DFT results

## La2O2(O2) in P-1
r2SCAN+rVV10 results
shear elastic modulus: 27 GPa
elastic modulus (E): 73 GPa

## MgMnV(BO3)2 in Pnn2
r2SCAN results
shear elastic modulus: 68 GPa
elastic modulus (E): 177 GPa

## LaYNi4As4 in P4/mmm, no. 123
r2SCAN results
shear elastic modulus: 49 GPa
elastic modulus (E): 127 GPa

## MoN in P-6m2, no. 187
r2SCAN results
shear elastic modulus: 209 GPa
elastic modulus (E): 528 GPa
expt.: MoN (P63mc): shear modulus = 190 GPa (ultrasonic sound velocities)

## Ti4P3S in P-3m1, no. 164
r2SCAN results
shear elastic modulus: 99.6 GPa
elastic modulus (E): 243 GPa

## LaRuB4 in Pbam, no. 55
r2SCAN results
shear elastic modulus: 158 GPa
elastic modulus (E): 376 GPa

## NaAlSi5 in Cmc2_1, no. 36
r2SCAN+rVV10 results
shear elastic modulus: 45 GPa
elastic modulus (E): 112 GPa

## MgBeBN in P6_3/mmc, no. 194
r2SCAN results
shear elastic modulus: 147 GPa
elastic modulus (E): 344 GPa

## ScGaO3 in Pna21
PBEsol results
shear elastic modulus: 66 GPa
elastic modulus (E): 175 GPa

## LiMgTa2S4Cl in P-6c2, no. 188
r2SCAN results
shear elastic modulus: 52 GPa
elastic modulus (E): 128 GPa

## SrLaC4 in P2/c, no. 13
r2SCAN results
shear elastic modulus: 29 GPa
elastic modulus (E): 76 GPa

## FeAl3Si2 in Pbcn, no. 60
r2SCAN results
shear elastic modulus: 90 GPa
elastic modulus (E): 217 GPa

## HoNbO3 in P21
r2SCAN+U results
shear elastic modulus: 71 GPa
elastic modulus (E): 188 GPa

## CaLu2O4 in Fd-3m, no. 227
r2SCAN results
shear elastic modulus: 52 GPa
elastic modulus (E): 137 GPa

## Cs2MgTe2 in Cmc2_1, no. 36
r2SCAN+rVV10 results
shear elastic modulus: 9 GPa
elastic modulus (E): 24 GPa

## V3BN in Cmcm
r2SCAN results
shear elastic modulus: 183 GPa
elastic modulus (E): 452 GPa

## Nb6IrSi in Pm-3, no. 200
r2SCAN results
shear elastic modulus: 96 GPa
elastic modulus (E): 249 GPa

## Sr4Ga8Ge15 in I-42m, no. 121
r2SCAN+rVV10 results
shear elastic modulus: 43 GPa
elastic modulus (E): 106 GPa

## Hg3V2O6 in P-1, no. 2
r2SCAN results
shear elastic modulus: 16 GPa
elastic modulus (E): 42 GPa

## K2Na2Sr2Hg2BiSbAs2 in Pm, no. 6
r2SCAN results
shear elastic modulus: 15 GPa
elastic modulus (E): 38 GPa

## thortveitite (Sc2Si2O7) in C2/m, no. 12
r2SCAN results
shear elastic modulus: 78 GPa
elastic modulus (E): 204 GPa
expt.: Young's modulus = 229 GPa (beta (type C), ceramic, 300 K, nanoindentation)

## Sr2AlSn3 in R3m, no. 160
r2SCAN results
shear elastic modulus: 28 GPa
elastic modulus (E): 68 GPa

## Cu3Ge5P6 in I-43m, no. 217
r2SCAN+rVV10 results
shear elastic modulus: 51 GPa
elastic modulus (E): 127 GPa

## CaGdTiTaO7 in Imma, no. 74
r2SCAN results
shear elastic modulus: 106 GPa
elastic modulus (E): 264 GPa